{"formula": "wurtzite GaAs", "sg": "#186", "case": "strained +3.6% in shear between [0001] and [1-100]", "xc": "r2SCAN+D4", "electron effective mass [m_0]": 0.06, "lab value": "unstrained GaAs (zinc blende, F-43m): electron mass = 0.067 m_e (literature value)"}
{"formula": "C12H16Cl4N2O6Pt", "sg": "#2", "xc": "optB88-vdW", "electron effective mass [m_0]": 2.31}
{"formula": "Ti4MgCaO10", "sg": "#38", "case": "+1% strain along [001], no Poisson relaxation", "xc": "DFT-HSE06", "remark": "doubtful", "electron effective mass [m_0]": 1.28}
{"formula": "C6H4Br2O2S", "sg": "#7", "xc": "rVV10", "remark": "doubtful", "electron effective mass [m_0]": 0.93}
{"formula": "Sc5Ga3N8", "sg": "C222", "xc": "mBEEF", "remark": "doubtful", "electron effective mass [m_0]": 0.44}
{"formula": "C2Br3N", "sg": "Cmc21", "case": "at 3 GPa", "xc": "r2SCAN+D4", "electron effective mass [m_0]": 1.09}
{"formula": "NbKO3", "sg": "#38", "case": "at 2.5 GPa", "xc": "DFT-r2SCAN", "electron effective mass [m_0]": 0.50}
{"formula": "K2SI3Br3", "sg": "#42", "case": "+2.4% equibiaxial strain in (001)", "xc": "DFT-r2SCAN", "electron effective mass [m_0]": 0.29}
{"formula": "Cs3SbO4", "sg": "#44", "xc": "DFT-PBEsol", "electron effective mass [m_0]": 0.42}
{"formula": "Bi7SbSe12", "sg": "#6", "xc": "PBEsol+D3", "electron effective mass [m_0]": 0.33}
{"formula": "CaN6", "sg": "Fddd", "xc": "DFT-r2SCAN", "electron effective mass [m_0]": 0.84}
{"formula": "Li4SiGeS6", "sg": "#1", "xc": "DFT-PBEsol", "electron effective mass [m_0]": 1.24}
{"formula": "C6H5BrN2", "sg": "#2", "xc": "rVV10", "remark": "doubtful", "electron effective mass [m_0]": 5.54}
{"formula": "Sr2ScAuO6", "sg": "Fm-3m", "xc": "DFT (LDA)", "remark": "doubtful", "electron effective mass [m_0]": 0.52}
{"formula": "CaPdSe2O6", "sg": "C2/c", "xc": "DFT-HSE06", "remark": "doubtful", "electron effective mass [m_0]": 2.88}
{"formula": "AlCsTe2", "sg": "#40", "xc": "DFT-PBEsol", "electron effective mass [m_0]": 0.63}
{"formula": "ZrHf3O8", "sg": "#166", "case": "at 10 GPa", "xc": "DFT-r2SCAN", "electron effective mass [m_0]": 1.15}
{"formula": "Cd4Sn2Se3Te3", "sg": "#8", "xc": "optB88-vdW", "electron effective mass [m_0]": 0.36}
{"formula": "C6H5N3OS", "sg": "#4", "case": "at 6 GPa", "xc": "r2SCAN+D3(BJ)", "remark": "doubtful", "electron effective mass [m_0]": 6.12}
{"formula": "NaNbS2", "sg": "P-6m2", "case": "-2% biaxial strain in the (0001) plane", "xc": "r2SCAN+D3(BJ)", "electron effective mass [m_0]": 0.51}
{"formula": "C6H12N3OP", "sg": "#160", "xc": "rVV10", "electron effective mass [m_0]": 1.06}
{"formula": "Ca2GeP2", "sg": "#36", "xc": "DFT-r2SCAN", "electron effective mass [m_0]": 0.31}
{"formula": "HfPbN2O8", "sg": "#147", "xc": "DFT-r2SCAN", "remark": "doubtful", "electron effective mass [m_0]": 4.05}
{"formula": "Zn3HgCdS5", "sg": "#160", "xc": "DFT-r2SCAN", "electron effective mass [m_0]": 0.16}
{"formula": "AgCN", "sg": "#160", "case": "-1% equibiaxial strain in (11-20)", "xc": "rev-vdW-DF2", "electron effective mass [m_0]": 0.60}
{"formula": "Cd3Be3S2Se4", "sg": "P3m1", "xc": "DFT-r2SCAN", "electron effective mass [m_0]": 0.21}
{"formula": "HfInNaF6", "sg": "#149", "xc": "WC", "electron effective mass [m_0]": 0.74}
{"formula": "GeF4", "sg": "#15", "xc": "GAM", "electron effective mass [m_0]": 0.75}
{"formula": "Sr2Pd2TeSeO12", "sg": "C2", "xc": "DFT-PBEsol", "electron effective mass [m_0]": 2.17}
{"formula": "AsSe", "sg": "P21/c", "case": "at 2 GPa", "xc": "r2SCAN+D3(BJ)", "electron effective mass [m_0]": 0.52}
{"formula": "TiZrThO6", "sg": "#8", "case": "+0.8% uniaxial deformation along [100]", "xc": "DFT-HSE06", "remark": "doubtful: the k-points may have missed a band edge, or a crossing of bands", "electron effective mass [m_0]": 3.04}
{"formula": "HgZn2SSe2", "sg": "#36", "xc": "DFT-HSE06", "electron effective mass [m_0]": 0.12}